C12H16Cl2CuN4O8 (P-1): calculated and measured properties

Volume. Calculations give 9.246 Å³/atom with SCAN+rVV10, 9.481 Å³/atom with r²SCAN+D3(BJ), 9.39 Å³/atom with r²SCAN+rVV10, 9.612 Å³/atom with rVV10 and 9.67 Å³/atom with HSE06+D3(BJ). Measurements give 9.97 Å³/atom (293 K, diffraction).